(010) orthorhombic In1 Rb3 Sb2 surface (space group Ibam) by r²SCAN+rVV10 => surface energy per unit area 0.2 J m⁻²
RbAg7B24O40 (space group P1) by r²SCANh => E_f -2.2 eV per atom
(101) tetragonal Ge1 Pt3 surface (space group I4/mcm) by BEEF-vdW, on RPBE's structures => BEEF-vdW adsorption energy of CO -1.53 eV
cubic antiperovskite Ni₃CuN by r2SCAN => mass per unit volume 8.30 g/cm^3, energy relative to competing phases -16 meV/atom, cohesive energy 4.55 eV per atom, DOS at the Fermi level 0.65 per eV per atom
triclinic O48 Ru15 Sn1 Y16 (space group P1̄) by r2SCAN => mass per unit volume 6.90 g/cm^3, energy relative to competing phases 89 meV/atom, cohesive energy 6.20 eV per atom, DOS at the Fermi level 0.20 per eV per atom
hexagonal In1 O2 Sb1 (space group P6₃/mmc) by r2SCAN => mass per unit volume 6.97 g/cm^3, energy relative to competing phases 124 meV/atom, cohesive energy 3.98 eV per atom, DOS at the Fermi level 0.14 per eV per atom
half-Heusler MgAuSn (space group F4̄3m) by r2SCAN => mean atomic volume 22 Å^3/atom; vs expt.: volume 21.95 Å³/atom (diffraction)
triclinic Bi16 O56 Sn1 Ti15 (space group P1̄) by r2SCAN => mass per unit volume 7.45 g/cm^3, energy relative to competing phases 37 meV/atom, cohesive energy 5.40 eV per atom
Th2Co2Tl (space group Cmmm) by r2SCAN => theoretical bandgap energy 0.0 eV
orthorhombic Ir1 O5 Sr2 (space group Pnma) by r2SCAN => mass per unit volume 6.87 g/cm^3, energy relative to competing phases 2 meV/atom, cohesive energy 5.18 eV per atom
cubic MgO₂ by r2SCAN => ε_elec from r2SCAN 2.85
monoclinic Cu₂GeS₃, Br in an interstitial position by r²SCAN, against HSE06's band edges => depth of the donor charge transition level from the CBM 0.70 eV, acceptor energy level E_A measured from the top of the valence band 0.50 eV, deepest defect level measured from the nearest band edge 0.50 eV
monoclinic Ag1 Ir3 La6 (space group Cm) by r2SCAN => net spin moment 0.0 Bohr magnetons per atom
Au2HfIn (space group Fm-3m) by LDA => K_0 161 GPa
TiSn2S4 (space group Pbam) by r²SCAN+rVV10 => E_f -0.9 eV per atom
La3CoGe3 (space group C2/m), (20-1) surface, no spin by PBEsol => surface energy per unit area 0.7 J m⁻²
rhombohedral S1 Se3 Zn4 (space group R3m) by HSE06 => theoretical direct band gap 2.52 eV
tetragonal Cu9 Sn2 Y1 (space group P4/mbm) by r2SCAN => net spin moment 0.0 Bohr magnetons per atom
AuInSe2 (space group I-42m) by r2SCAN => mean atomic volume 29 Å^3/atom
Rh2As (space group Fm-3m), (111) surface by PET-MAD, on structures that it relaxed and DFT didn't (remark: on (111), next to Rh) => dissociative adsorption barrier of gas-phase CO (MLIP, on MLIP-relaxed structures) 2.53 eV, CO dissociation barrier from the adsorbed state, with energies and relaxed structures from a machine-learned interatomic potential 4.36 eV, MLIP transition-state energy for CO dissociation on MLIP-relaxed structures 2.53 eV, machine-learned force field (MLFF) energy of side-by-side CO dissociation products at MLFF-optimized geometries 2.47 eV
monoclinic Bi7 F11 O5 (space group C2) by a learned potential, on slabs that it relaxed and DFT didn't => weighted surface energy ⟨γ⟩ from the Wulff construction (slabs optimised with an ML potential, not with DFT) 0.53 J m⁻², percentage area of the dominant form in the equilibrium habit, from slabs optimised with a machine-learned interatomic potential and not DFT 37 %, flatness of the Wulff polyhedron based on surface slabs relaxed only with a machine-learned force field 1.09, equilibrium crystal shape (ECS) elongation from MLFF-relaxed slabs without DFT relaxation 1.509, sphericity of the equilibrium crystal shape from slabs relaxed with a machine-learning potential rather than DFT 0.90
olivine-type Mg₂SiSe₄, neutral Se monovacancy, Se-rich by r²SCAN+rVV10 => E_f 2.7 eV
fcc Ir (space group Fm3̄m) by RPA on RPBE's orbitals, for r²SCAN+rVV10's lowest face => γ_RPA 2.87 J m⁻²
monoclinic Cr1 F10 Sb1 (space group P2₁/c) by r²SCAN+U => E_f -2.4 eV per atom
tetragonal Fe₃B (space group I4̄) by r2SCAN => E_f -0.1 eV per atom
NaSr2O (space group Cmme), (011) surface by r2SCAN (remark: perhaps lowered by a distortion) => surface energy per unit area 0.3 J m⁻²
α-ZrNI (space group Pmmn) by r²SCAN+rVV10 => mean atomic volume 24 Å^3/atom
(010) orthorhombic Ga1 Si1 Ti1 surface (space group Cmcm) by RPBE (remark: on the Ti side of (010), next to Si and Ti) => dissociation barrier of adsorbed N₂ (RPBE) 1.54 eV, RPBE energy barrier for dissociative chemisorption of N₂(g) 1.03 eV, RPBE energy of N₂ fragments coadsorbed on neighboring sites -0.72 eV, RPBE energy of the N₂ dissociation transition state relative to the gas-phase molecule and clean surface 1.035 eV
(100) orthorhombic Al1 Ir3 Sc2 surface (space group Cmmm) by r2SCAN => surface energy per unit area 2.2 J m⁻²
CdInAsS (space group R3m), (10-14) surface by r²SCAN+rVV10 => surface energy per unit area 0.8 J m⁻²
orthorhombic B2 Ce1 Os2 Rh1 (space group Cmmm) by r2SCAN (remark: the magnetic order is undecided) => maximum local magnetic moment 0.46 μB, net magnetization 0.06 T, absolute DOS spin polarization at E_F 50 %, ferromagnetic stabilization energy relative to the lowest competing magnetic order 6 meV per magnetic atom
tetragonal In4 Sb1 Te3 (space group I4/mmm) by r2SCAN (remark: 94% if the elements aren't told apart) => relative area of the most exposed facet family in the Wulff construction 63 %